Compound  Symmetry  System  Method  Result  experiment
Pd₃NiSn₆  No. 14  -  DFT-r2SCAN  cell parameter a 7.106 angstrom; b lattice parameter 6.511 angstrom; c lattice constant 10.90 angstrom  -
Ta₄W  No. 87  -  DFT-r2SCAN  cell parameter a 7.350 angstrom; c lattice constant 3.255 angstrom; crystallographic density Dx 17.14 g/cm3; mean distance to the closest neighbouring atom 2.782 angstrom; shortest interatomic distance d_min 2.782 angstrom  -
MgScAu  No. 189  Ag_{Au} (next to 3 Mg and 6 Sc), 1 in 9  DFT-r2SCAN  cell parameter a 7.399 angstrom; c lattice constant 3.825 angstrom; average distance from the dopant site to its 9 nearest neighbors 2.933 angstrom; relative change in volume per atom 0.428 %  -
WRhPtNi  I-4m2  -  DFT-r2SCAN  cell parameter a 3.808 angstrom; c lattice constant 7.556 angstrom; crystallographic density Dx 16.38 g/cm3; mean distance to the closest neighbouring atom 2.682 angstrom; shortest interatomic distance d_min 2.682 angstrom  -
Hf₂Ti₃CN₄  No. 107  -  DFT-r2SCAN  cell parameter a 3.101 angstrom; c lattice constant 22.00 angstrom  -
Cd₅Se₃Te₂  No. 8  P_{Te} (site 1 of 2), 1 in 6  DFT-r2SCAN  cell parameter a 7.617 angstrom; b lattice parameter 4.416 angstrom; c lattice constant 18.36 angstrom; average distance from the dopant site to its 4 nearest neighbors 2.502 angstrom; relative change in volume per atom -2.334 %  -
Cd₇Se₆Te  No. 119  Cl_{Se} (site 2 of 3), 1 in 12  DFT-r2SCAN  cell parameter a 4.411 angstrom; c lattice constant 43.38 angstrom; average distance from the dopant site to its 4 nearest neighbors 2.799 angstrom; relative change in volume per atom 1.490 %  -
La₂Au₄GaGe₃  No. 115  -  DFT-r2SCAN  cell parameter a 4.440 angstrom; c lattice constant 10.62 angstrom  -
calcium tungsten oxide  No. 88  Bi_{Ca}, 25% Bi  DFT-r2SCAN  cell parameter a 5.266 angstrom; c lattice constant 11.37 angstrom; average distance from the dopant site to its 8 nearest neighbors 2.454 angstrom; relative change in volume per atom 1.136 %  -
gallium monosulfide  No. 12  -  r²SCAN+D3(BJ)  cell parameter a 6.211 angstrom; b lattice parameter 3.586 angstrom; c lattice constant 7.997 angstrom; crystallographic density Dx 3.932 g/cm3; mean distance to the closest neighbouring atom 2.329 angstrom; Ga–neighbour distance averaged over the 4 closest atoms 2.354 angstrom  GaS (hexagonal, P63/mmc): density = 3.75 g/cm³
TiPdGe  No. 157  Nb_{Ti}, 1 in 9  DFT-r2SCAN  cell parameter a 6.583 angstrom; c lattice constant 3.739 angstrom; average distance from the dopant site to its 11 nearest neighbors 2.874 angstrom; relative change in volume per atom 0.205 %  -
Ca₂Ir₂O₇  No. 141  S_{O} (next to 2 Ir), 1 in 28  DFT-r2SCAN  cell parameter a 7.250 angstrom; c lattice constant 10.32 angstrom; average distance from the dopant site to its 2 nearest neighbors 2.179 angstrom; relative change in volume per atom 2.582 %  -
A15 Nb₃Te  -  -  DFT-r2SCAN  cell parameter a 5.268 angstrom  a = 5.261 Å
CsCl-type rhodium aluminide  -  -  DFT-r2SCAN  cell parameter a 2.978 angstrom  a = 2.986 Å (CsCl type)
orthorhombic barium silicide  No. 62  Ti_{Ba} (9-fold site), 1 in 8  DFT-HSE06  cell parameter a 8.763 angstrom; b lattice parameter 6.584 angstrom; c lattice constant 11.46 angstrom; average distance from the dopant site to its 9 nearest neighbors 3.252 angstrom; relative change in volume per atom -5.644 %  -
BaSn₄Sb₂  No. 166  -  DFT-PBEsol  cell parameter a 5.176 angstrom; c lattice constant 27.88 angstrom  -
B20 PdAl  -  Cd_{Pd}, 1 in 32  DFT-r2SCAN  cell parameter a 4.877 angstrom; average distance from the dopant site to its 13 nearest neighbors 2.847 angstrom; relative change in volume per atom 0.748 %  -
GeSi₁₁  No. 21  Sn_{Ge}, 1 in 4  DFT-r2SCAN  cell parameter a 5.478 angstrom; b lattice parameter 16.43 angstrom; c lattice constant 5.479 angstrom; average distance from the dopant site to its 4 nearest neighbors 2.540 angstrom; relative change in volume per atom 0.994 %  -
La₂YScO₆  No. 146  -  DFT-r2SCAN  cell parameter a 5.937 angstrom; c lattice constant 14.89 angstrom  -
niobium disulphide  No. 187  As_{S} (site 3 of 4), 1 in 24  r²SCAN+D3(BJ)  cell parameter a 3.343 angstrom; c lattice constant 23.65 angstrom; average distance from the dopant site to its 3 nearest neighbors 2.576 angstrom; relative change in volume per atom -1.089 %  -
Hf2PtGa2  C2/m  Zr substituting for Hf (10-fold site), 1 in 12  DFT-r2SCAN  cell parameter a 10.06 angstrom; b lattice parameter 4.082 angstrom; c lattice constant 9.658 angstrom; average distance from the dopant site to its 10 nearest neighbors 2.991 angstrom; relative change in volume per atom 0.220 %  -
TiCu₂  No. 191  Nb_{Ti}, 1 in 9  DFT-r2SCAN  cell parameter a 4.227 angstrom; c lattice constant 2.526 angstrom; average distance from the dopant site to its 14 nearest neighbors 2.721 angstrom; relative change in volume per atom 0.558 %  -
Mn₃ZnC  No. 221  P_{C}, 14.3% P  DFT-PBEsol  cell parameter a 3.831 angstrom; average distance from the dopant site to its 6 nearest neighbors 2.106 angstrom; relative change in volume per atom 3.912 %  -
V₅Se₄  No. 87  Zr_{V} (12-fold site), 1 in 15  DFT-PBEsol  cell parameter a 9.306 angstrom; c lattice constant 3.260 angstrom; average distance from the dopant site to its 12 nearest neighbors 2.730 angstrom; relative change in volume per atom 2.312 %  -
Ca₂MoAgO₆  No. 12  -  DFT-r2SCAN  cell parameter a 10.06 angstrom; b lattice parameter 5.464 angstrom; c lattice constant 5.383 angstrom; crystallographic density Dx 4.845 g/cm3; mean distance to the closest neighbouring atom 2.008 angstrom; cell angle beta (conventional cell) 118.3 degrees  -
Ca₂Zn₄AlGe₃  No. 115  -  DFT-r2SCAN  cell parameter a 4.176 angstrom; c lattice constant 10.83 angstrom  -
NbBr2I2  Immm  Se substituting for Br, 1 in 12  r²SCAN+D3(BJ)  cell parameter a 7.690 angstrom; b lattice parameter 8.599 angstrom; c lattice constant 9.943 angstrom; ⟨dNN⟩ at the dopant site 2.294 angstrom; relative change in volume per atom 0.066 %  -
HgP₂  No. 8  -  DFT-r2SCAN  cell parameter a 5.682 angstrom; b lattice parameter 3.280 angstrom; c lattice constant 7.881 angstrom; crystallographic density Dx 6.115 g/cm3; mean distance to the closest neighbouring atom 2.597 angstrom; cell angle beta (conventional cell) 103.9 degrees  -
Ti2FeRh5B2  P4/mbm  -  DFT-r2SCAN  cell parameter a 9.093 angstrom; c lattice constant 3.033 angstrom  a = 9.083, c = 3.013 Å (298 K)
Hf₅Co₂Au  No. 140  Ga_{Au}, 1 in 4  DFT-r2SCAN  cell parameter a 7.166 angstrom; c lattice constant 11.38 angstrom; average distance from the dopant site to its 10 nearest neighbors 2.947 angstrom; relative change in volume per atom -0.219 %  -
Ti₂Ni₂Zn₃  No. 166  Mn_{Ni}, 1 in 8  DFT-r2SCAN  cell parameter a 4.238 angstrom; c lattice constant 18.65 angstrom; average distance from the dopant site to its 11 nearest neighbors 2.595 angstrom; relative change in volume per atom 0.459 %  -
Ru₅Pt₄  No. 139  Au_{Pt}, 1 in 12  DFT-r2SCAN  cell parameter a 8.193 angstrom; c lattice constant 3.845 angstrom; average distance from the dopant site to its 12 nearest neighbors 2.775 angstrom; relative change in volume per atom 0.526 %  -